First-principles data

H4NI [P4/nmm] | rVV10 | average volume per atom 13.5 Å^3/atom
Pb3ZnS4 [C2/m] | r2SCAN meta-GGA (remark: doubtful: it relaxed to a cell whose proportions differ from the given one's by over 8%) | average volume per atom 25.8 Å^3/atom
C [Fd-3m] | PET-OMat-S (machine-learned potential) | average volume per atom 5.7 Å^3/atom; vs lab value: volume = 5.67 Å³/atom (293 K, diffraction)
Sn2HfSiO8 [I-4m2] | PET-OMat-S (machine-learned potential) | average volume per atom 12.3 Å^3/atom